Task: estimate the r2SCAN result for the (11-1) surface plane of HZO (HfZrO$_{4}$) (#4).
Answer: surface energy 1.41 J/m²

Q: What does HSE06 give for niobium iron antimonide (NbFeSb) (#216) (temperature: 300)?
A: The lattice thermal conductivity along c at 300 K by the Boltzmann equation in HSE06 is 33.18 W/(m K).
In the lab, NbFeSb (F-43m) shows a thermal conductivity of 17 W/(m K) (polycrystal, 295 K).

Task: estimate the r2SCAN result for Fe$_{2}$AlS$_{4}$ (#227) (remark: the magnetic order is undecided).
Answer: net magnetic moment 0.00 μB per atom

Task: estimate the r2SCAN result for BaSnGe (P212121).
Answer: net magnetic moment 0.00 μB per atom

Task: estimate the HSE06 result for AlGeO$_{3}$ (#147).
Answer: computed band gap 4.56 eV

Q: What does HSE06 give for PbBi4Ta2O11Te (Pmc21)?
A: The computed least direct gap is 2.00 eV.

Q: What does r2SCAN give for zircon-type tantalum borate?
A: The share of the positive part of the expansion at 300 K that modes with a negative Grüneisen parameter cancel, by r2SCAN is 5 %, the lowest thermal expansion in any direction at 300 K by r2SCAN is 2.9 10⁻⁶/K and the highest thermal expansion in any direction at 300 K by r2SCAN is 3.2 10⁻⁶/K.

Q: What does Boltzmann equation in r2SCAN, with Se's mass set to 32.1 give for zinc-blende MgSe (F-43m) (temperature: 300, grain: 20, mass of: Se, mass: 32.1)?
A: The mean lattice thermal conductivity at 300 K by the Boltzmann equation in r2SCAN, with one element's mass changed is 30.88 W/(m K), the lattice thermal conductivity in its best direction at 300 K by the Boltzmann equation in r2SCAN, with one element's mass changed is 30.88 W/(m K), the lattice thermal conductivity in its worst direction at 300 K by the Boltzmann equation in r2SCAN, with one element's mass changed is 30.88 W/(m K), the ratio of the best direction's lattice thermal conductivity to the worst's at 300 K by the Boltzmann equation in r2SCAN, with one element's mass changed is 1.00, the mean lattice thermal conductivity with one isotope of each element at 300 K by the Boltzmann equation in r2SCAN, with one element's mass changed is 32.89 W/(m K) and the mean width of the phonons, as a share of their frequency, at 300 K by the Boltzmann equation in r2SCAN, with one element's mass changed is 0.78 %.